1. rock-salt TiC (Fm-3m): PET-OMat-S (machine-learned potential) average volume per atom 10.2 A^3/atom [experiment: volume = 10.13 Å³/atom (diffraction)]
2. B2 AuZn (Pm-3m), +0.5% uniaxial strain along [111]: GGA-PBE average volume per atom 16.3 A^3/atom [experiment: unstrained AuZn (Pm-3m): volume = 15.58 Å³/atom (diffraction)]
3. ordered Ta$_{0.75}$Nb$_{0.25}$C (Pm-3m): PET-MAD-S 1.6 (machine-learned potential) average volume per atom 11.1 A^3/atom
4. wurtzite ZnS (P63mc), at 4 GPa: PET-MAD-S 1.6+D3(BJ) (machine-learned potential) average volume per atom 18.4 A^3/atom [experiment: ZnS (P63mc) at ambient pressure: volume = 19.81 Å³/atom (diffraction)]
5. L12 TiPd$_3$ (Pm-3m): PET-OMat-S (machine-learned potential) average volume per atom 15.1 A^3/atom [experiment: volume = 13.94 Å³/atom (diffraction)]
6. Ta2 W3 (R-3m): GGA-PBEsol average volume per atom 16.4 A^3/atom
7. rocksalt sodium bromide, at 2 GPa: LDA average volume per atom 22.9 A^3/atom [experiment: NaBr (Fm-3m) at ambient pressure: volume = 26.64 Å³/atom (diffraction)]
8. α-elemental chromium: PET-OMAD-S (machine-learned potential) average volume per atom 11.1 A^3/atom [experiment: volume = 11.99 Å³/atom (diffraction)]
9. ordered Ge$_{0.25}$Si$_{0.75}$ (P-4m2): PET-OMAD-S (machine-learned potential) average volume per atom 20.6 A^3/atom
10. Mo1 Ru3 (P-6m2): GGA-PBE average volume per atom 14.2 A^3/atom
11. B3 zinc monoxide, +0.75% biaxial strain in the (001) plane: r²SCAN+rVV10 average volume per atom 11.8 A^3/atom [experiment: unstrained ZnO (P63mc): volume = 11.80 Å³/atom (diffraction)]
12. copper dialuminide (CuAl$_2$) (P-3m1): GGA-PBEsol average volume per atom 14.3 A^3/atom [experiment: CuAl2 (I4/mcm): volume = 14.96 Å³/atom (diffraction)]